{"compound": "NaLiHSiB3O8", "space_group": "P21/c", "method": "vdW-DF3-opt2", "compression modulus [GPa]": 59}
{"compound": "cubic lithium hydride (LiH)", "space_group": "Fm-3m", "method": "HSEsol", "a [angstrom]": 3.971, "lab value": "a = 4.093 Å (rock-salt)"}
{"compound": "bixbyite indium sesquioxide", "space_group": "Ia-3", "method": "HSEsol", "ΔE_f [eV atom⁻¹]": -1.72, "lab value": "formation enthalpy = -925.8 kJ/mol (298 K, Kubaschewski thermochemical tables)"}
{"compound": "cubic Bi4Pd3Ce3", "space_group": "I-43d", "method": "vdW-DF2", "a [angstrom]": 10.494, "lab value": "a = 10.052 Å (X-ray diffraction)"}
{"compound": "orthorhombic RbSb", "space_group": "P2_12_12_1", "method": "DFT (r2SCAN)", "energy of cohesion [eV atom⁻¹]": 2.22}
{"compound": "rhombohedral bismuth triselenide", "method": "DFT (PBEsol)", "elastic stiffness coefficient c33 [GPa]": 30.5, "elastic stiffness coefficient c44 [GPa]": 20.2, "elastic stiffness coefficient c66 [GPa]": 29.7}
{"compound": "pseudowollastonite-type strontium metasilicate", "method": "PBE0", "atomic volume [Å3/atom]": 14.9, "lab value": "volume = 14.87 Å³/atom (293 K, diffraction)"}
{"compound": "platinum (Pt)", "method": "optB88-vdW", "compression modulus [GPa]": 246, "lab value": "bulk modulus = 278.3 GPa (298 K, isothermal)"}
{"compound": "Li2EuGeS4", "space_group": "I-42m", "method": "hybrid DFT (HSE06)", "remark": "in its own antiferromagnetic order", "magnetization M [Bohr magnetons per atom]": 0.00}
{"compound": "half-Heusler CoHfSb", "space_group": "F-43m", "method": "rev-vdW-DF2", "elastic stiffness coefficient c33 [GPa]": 284, "elastic stiffness coefficient c44 [GPa]": 74.0, "elastic stiffness coefficient c66 [GPa]": 74.0}
{"compound": "cubic thallous chloride (TlCl)", "space_group": "Pm-3m", "method": "hybrid DFT (HSE06)", "a [angstrom]": 3.882, "lab value": "a = 3.834 Å (CsCl type, 298 K)"}
{"compound": "orthorhombic europium manganite", "method": "BEEF-vdW", "magnetization M [Bohr magnetons per atom]": 0.61}
{"compound": "3C-silicon carbide", "space_group": "F-43m", "method": "r2SCAN0", "NAC-corrected ω_max at Γ [1/cm]": 1016, "wavenumber of the LO mode at the zone centre [1/cm]": 1016, "lab value": "zone-centre LO phonon = 972 cm⁻¹ (3C, bulk value)"}
{"compound": "orthorhombic Nb2K4S11", "space_group": "Pca2_1", "method": "vdW-DF2", "a [angstrom]": 13.546, "cell length b [angstrom]": 7.526, "lattice constant c [angstrom]": 18.523, "lab value": "a = 13.107, b = 7.471, c = 17.966 Å (293 K, diffraction, on the paper's own axes)"}
{"compound": "ThSi2-type BaGe2", "space_group": "I41/amd", "method": "rVV10", "atomic volume [Å3/atom]": 29.3, "lab value": "volume = 27.76 Å³/atom (diffraction)"}
{"compound": "tetragonal Cd12Ge17B8O58", "space_group": "P-4", "system": "structure from r2SCAN relaxation", "method": "r2SCANh", "calculated bandgap energy [eV]": 3.57, "lab value": "Cd12Ge17B8O58 (phase not stated): band gap = 4.27 eV (powder)"}
{"compound": "monoclinic VNaSi2O6", "space_group": "C2/c", "method": "revPBE", "a [angstrom]": 9.861, "cell length b [angstrom]": 8.872, "lattice constant c [angstrom]": 5.394, "β angle [degrees]": 106.72, "lab value": "a = 9.634, b = 8.741, c = 5.296 Å (on the paper's own axes)"}
{"compound": "Nb4AlC3", "space_group": "P63/mmc", "method": "PBE+D3", "compression modulus [GPa]": 231}
{"compound": "double perovskite barium magnesium tungstate", "space_group": "Fm-3m", "system": "structure from r2SCAN relaxation", "method": "HSE06 with spin-orbit coupling", "calculated min. direct gap [eV]": 4.38}
{"compound": "empressite (AgTe)", "system": "cell and ions relaxed in r2SCAN+rVV10", "method": "G0W0 from r2SCAN", "calculated bandgap energy [eV]": 0.77, "lab value": "band gap = 0.73 eV (orthorhombic)"}
{"compound": "SrIn2O4", "space_group": "Pnma", "method": "DFT (r2SCAN)", "atomic volume [Å3/atom]": 13.3, "lab value": "volume = 13.10 Å³/atom (diffraction)"}
{"compound": "BeAl2O4", "space_group": "Pnma", "method": "hybrid DFT (HSE06)", "modulus of elasticity in shear (isotropic) [GPa]": 163, "aggregate Young's modulus [GPa]": 397, "isotropic transverse contraction ratio": 0.221, "elastic stiffness coefficient c11 [GPa]": 446, "elastic stiffness coefficient c12 [GPa]": 128, "elastic stiffness coefficient c13 [GPa]": 112, "lab value": "shear modulus = 160 GPa (single crystal, aggregate average of measured single-crystal elastic constants), Young's modulus = 470 GPa (chrysoberyl, single crystal, approximate value), Poisson's ratio = 0.3"}
{"compound": "zinc blende boron nitride", "method": "hybrid DFT (HSE06)", "elastic stiffness coefficient c33 [GPa]": 841, "elastic stiffness coefficient c44 [GPa]": 482, "elastic stiffness coefficient c66 [GPa]": 482, "lab value": "C44 = 480 GPa (cubic)"}
{"compound": "LBO (LiB3O5)", "space_group": "Pna21", "method": "DFT (LDA)", "a [angstrom]": 8.192, "cell length b [angstrom]": 7.246, "lattice constant c [angstrom]": 5.198, "lab value": "a = 8.444, b = 7.378, c = 5.142 Å (293 K, diffraction, on the paper's own axes)"}